formula & symmetry & functional & result & lab value \\
\hline
hexagonal erbium disilicide & No. 191 & r²SCAN & lattice constant a 4.052 Å; lattice constant c 3.901 Å & a = 3.78 Å (hexagonal) \\
sperrylite (platinum diarsenide) & - & rev-vdW-DF2 & lattice constant a 6.034 Å & a = 5.966 Å (pyrite) \\
antifluorite dipotassium sulfide & - & LAK & lattice constant a 7.372 Å & a = 7.38 Å (C1 (fluorite or antifluorite type)) \\
orthorhombic Cs$_2$MgSn$_3$Se$_8$ & No. 19 & BEEF-vdW & lattice constant a 8.141 Å; lattice constant b 13.663 Å; lattice constant c 18.993 Å & a = 7.905, b = 12.766, c = 18.474 Å (293 K, diffraction, on the paper's own axes) \\